Simulation summary

crystal & symmetry & system & measured & theory & volume per atom [A^3/atom] \\
\hline
orthorhombic O$_{2}$Ta & Pca2$_{1}$, no. 29 & spin-restricted & O2Ta (I41/a): volume 11.31 Å³/atom (diffraction) & r²SCAN & 10.4 \\
tetragonal INTi & P4/nmm, no. 129 & - & INTi (Pmmn): volume 20.68 Å³/atom (diffraction) & r²SCAN+rVV10 & 23.2 \\
orthorhombic CdMg$_{2}$Sb$_{6}$Sr$_{3}$Zn$_{3}$ & Pnma, no. 62 & - & - & r²SCAN & 28.6 \\
cubic LaO$_{11}$Sr$_{2}$Ta$_{3}$ & Pn$\bar{3}$, no. 201 & - & LaO11Sr2Ta3 (Immm): volume 13.71 Å³/atom (diffraction) & PBE0 & 13.8 \\
triclinic I$_{2}$PRe$_{2}$S$_{4}$ & P$\bar{1}$, no. 2 & - & - & vdW-DF-cx & 27.1 \\
hexagonal HfO$_{6}$Ti$_{5}$ & P$\bar{6}$, no. 174 & - & - & r²SCAN+U & 10.9 \\
SrTh4V6O24 & C2 & - & - & r²SCAN+U & 13.4 \\
HgZn3Se2S2 & Fmm2 & - & - & HSE06 & 22.9 \\
cubic As$_{16}$Cd$_{7}$In$_{6}$Si$_{4}$ & I$\bar{4}$3m, no. 217 & - & - & r²SCAN+rVV10 & 25.5 \\
rhombohedral Ag$_{3}$Ir$_{5}$S$_{9}$ & R$\bar{3}$, no. 148 & - & - & HSE06 & 18.9 \\
Li2Cu5S5 & P63/mmc & - & - & r²SCAN & 15.9 \\
cubic InOs$_{2}$Ta & Fm$\bar{3}$m, no. 225 & - & - & r²SCAN+rVV10 & 16.0 \\
monoclinic F$_{4}$H$_{7}$Mg$_{5}$NO$_{10}$Zn & P2$_{1}$, no. 4 & - & - & r²SCAN & 9.7 \\
tetragonal Fe$_{3}$N & I4$_{1}$/amd, no. 141 & - & Fe3N (P6322): volume 10.58 Å³/atom (diffraction) & r²SCAN & 11.4 \\
Pr2ZnSb4 & P-4m2 & - & - & r²SCAN & 28.2 \\
orthorhombic Mo$_{2}$Ta & Cmcm, no. 63 & - & - & r²SCAN & 16.3 \\
tetragonal BiIn$_{2}$K$_{2}$Sb & P4/nmm, no. 129 & - & - & PBEsol & 36.3 \\
alpha-PbO2-type GeO2 & Pbcn & - & GeO2 (P42/mnm): volume 9.22 Å³/atom (diffraction) & PBEsol & 9.2 \\
cubic Cd$_{2}$O$_{8}$Pb$_{3}$ & P4$_{3}$32, no. 212 & - & - & r²SCAN & 15.6 \\
cubic Ca$_{2}$FO$_{6}$Ta$_{2}$ & Fd$\bar{3}$m, no. 227 & - & volume 12.86 Å³/atom (diffraction) & r²SCAN+rVV10 & 12.4 \\
monoclinic Al$_{3}$Ge$_{5}$Mo$_{4}$ & Pm, no. 6 & - & - & r²SCAN & 15.8 \\
orthorhombic B$_{4}$NTi$_{5}$Zn & Pmmm, no. 47 & - & - & r²SCAN & 10.7 \\
orthorhombic BiInPb$_{4}$ & Amm2, no. 38 & - & - & r²SCAN & 30.6 \\
cubic Bi$_{2}$CCa$_{6}$O & Fm$\bar{3}$m, no. 225 & - & - & r²SCAN & 23.9 \\
CdRh2Se4 & Fd-3m & - & - & r²SCAN & 21.9 \\
monoclinic In$_{3}$S$_{2}$ & C2/m, no. 12 & - & - & r²SCAN & 28.4 \\
tetragonal Au$_{3}$HfPd$_{2}$ & P4/mmm, no. 123 & - & - & r²SCAN & 16.9 \\
trigonal Ca$_{2}$P$_{5}$Th$_{4}$ & P$\bar{3}$m1, no. 164 & - & - & PBEsol & 26.5 \\
rhombohedral GeMg$_{4}$Te$_{5}$ & R$\bar{3}$m, no. 166 & - & - & r²SCAN+rVV10 & 26.3 \\
tetragonal N$_{11}$SbSi$_{6}$Sm$_{2}$ & P4bm, no. 100 & - & - & r²SCAN & 12.3 \\
orthorhombic InO$_{4}$W & Pnma, no. 62 & spin-restricted & - & r²SCAN & 16.7 \\
orthorhombic cesium gallium bismuth antimonide (CsGaBi₂Sb₂) & Pnma, orthorhombic & - & - & r²SCAN+rVV10 & 36.5 \\